tetragonal TlS (I4/mcm) by HSE -> computed lowest direct band-gap energy E_dir 1.601 eV; vs expt.: TlS (TlS II, α-NaFeO2 type, R-3m): optical gap 1.0 eV (298 K, metastable high-pressure phase, measured at ambient pressure; approximate, ±0.1 eV, optical absorption)
In2GaAs3 (Cmc21), (100) surface, 8.2 Å film by HSE -> computed lowest direct band-gap energy E_dir 1.783 eV
HfS2 (R-3m) by evGW0@PBEsol -> computed lowest direct band-gap energy E_dir 3.234 eV
K2CdSbH (P21/m), (100) surface, 7.1 Å film by DFT-LDA -> computed lowest direct band-gap energy E_dir 1.057 eV
GaCl (C2/m) by MS0 -> computed lowest direct band-gap energy E_dir 1.016 eV
MgCdZnTe3 (Cm), (010)-oriented surface, 8.9 Å film by r²SCAN -> computed lowest direct band-gap energy E_dir 2.419 eV
GaAl2N3 (I-4m2), (100)-oriented surface, 7.8 Å film by HSE -> computed lowest direct band-gap energy E_dir 3.498 eV; vs expt.: GaAl2N3 (alloy, P63mc): band gap 4.87 eV (film, optical transmittance and reflectance)
Zn2HfO4 (Pbam), (010)-oriented surface, 4.8 Å film by TASK -> computed lowest direct band-gap energy E_dir 4.536 eV
MgSnN2 (I-42d), (110)-oriented surface, 8.5 Å film by HSE -> computed lowest direct band-gap energy E_dir 1.835 eV; vs expt.: bulk MgSnN2 (alloy, Fm-3m): band gap 2.3 eV
KLi2SbSe4 (I-42m), (100)-oriented surface, 10.5 Å film by HSE -> computed lowest direct band-gap energy E_dir 2.561 eV
ordered ZrSe0.75Te1.25 (Pm), isolated sheet, 1 layer by HSE06+D3(BJ) (remark: doubtful) -> computed lowest direct band-gap energy E_dir 0.239 eV
HgPF6Br (P1), isolated sheet, 1 layer by r2SCAN+D3(BJ) -> computed lowest direct band-gap energy E_dir 2.988 eV
Ba2V2O7 (C2/m), (110)-oriented surface, 12.3 Å film by HSE -> computed lowest direct band-gap energy E_dir 5.096 eV; vs expt.: bulk Ba2V2O7 (P-1): band gap 3.09 eV (powder, UV-visible absorption edge)
ordered Mg0.5Zn0.5O (Pna2_1) by r²SCAN -> computed lowest direct band-gap energy E_dir 2.713 eV; vs expt.: Mg0.5Zn0.5O (alloy, P63mc): band gap 4.5 eV (film)
As2O3 (P2_1), isolated sheet, 2 layers by HSE12 -> computed lowest direct band-gap energy E_dir 5.470 eV; vs expt.: bulk As2O3 (monoclinic, P21/c): band gap 4.0 eV
ordered Sn0.25Ge0.75S0.5Se0.5 (R3m), (11-20)-oriented surface, 9.8 Å film by HSEsol (remark: doubtful) -> computed lowest direct band-gap energy E_dir 1.049 eV
Ca2Ti2SnO8 (C2/m), (110)-oriented surface, 10.5 Å film by HSE -> computed lowest direct band-gap energy E_dir 4.780 eV
AgIBr2 (C2/m), (100) surface, 11.0 Å film by DFT-LDA -> computed lowest direct band-gap energy E_dir 0.369 eV
FrK2NbO4 (I-42m), (100)-oriented surface, 9.7 Å film by HISS -> computed lowest direct band-gap energy E_dir 4.845 eV
La2GeI2 (R-3m), sheet, 3 layers by r2SCAN+D3(BJ) -> computed lowest direct band-gap energy E_dir 0.643 eV
LiInS2 (Pna21) by DFT-LDA -> computed lowest direct band-gap energy E_dir 2.111 eV; vs expt.: band gap 3.59 eV (298 K)
CaBiO3 (P2_1/c), (010)-oriented surface, 9.0 Å film by HSE -> computed lowest direct band-gap energy E_dir 2.293 eV
ZrSnSe4 (Pmn2_1), isolated sheet, 3 layers by HSE06+D3(BJ) (remark: doubtful) -> computed lowest direct band-gap energy E_dir 0.789 eV
NbOBr2 (C2) by HSE06+D3 -> computed lowest direct band-gap energy E_dir 2.089 eV